First-principles data

- cubic PbTiO3 (space group Pm-3m), started as Pm-3m: r2SCAN0 computed min. direct gap 3.779 eV
- Nb4S5Se3 (space group P3m1), +2% biaxial strain in the (0001) plane: r2SCAN+D3(BJ) atomic volume 21.1 Å^3/atom
- tetragonal ordered CdS₀.₅Se₀.₅ (space group P4̄m2): DFT-PBE bulk modulus B 49 GPa
- rhombohedral AgHgBr₂ (space group R3m): PET-MAD-S 1.6 (machine-learned potential) (remark: doubtful: it relaxed to a cell whose proportions differ from the given one's by over 8%) atomic volume 33.1 Å^3/atom
- rhombohedral sodium lutetium sulfide (space group R3̄m), under uniaxial strain of +1.5% in the [11̄00] direction: DFT-PBE atomic volume 22.2 Å^3/atom [observed: unstrained NaLuS2 (R-3m): volume = 21.69 Å³/atom (300 K, diffraction)]
- cubic PtMo₃ (space group Pm3̄m): EAM (force field) bulk modulus B 114 GPa
- tetragonal In₂Pb₃O₅F₂ (space group I4/mmm): DFT-PBEsol mh* (harmonic average over directions) 0.762 mₑ
- wurtzite mercury telluride, -1.2% equibiaxial strain in (112̄0): DFT-PBE strain component in the direction normal to (112̄0) 1.192 %
- trigonal Al₆P₅As (space group P3m1): DFT-PBEsol static relative permittivity 10.7
- trigonal SnVS₃Se (space group P3m1): DFT-PBE spin polarization near EF 87.77 %, largest on-site spin moment 1.481 μB
- WSSe (space group P-3m1), +3% biaxial strain in the (0001) plane, other dimensions held: PBE+D3(BJ) computed band gap 0.67 eV [observed: WSSe (P3m1): optical gap = 1.84 eV (film, 1 layer, photoluminescence band centre)]
- Al3PAs2 (space group P3m1): PET-OMat-S (machine-learned potential) ΔHf -0.52 eV per atom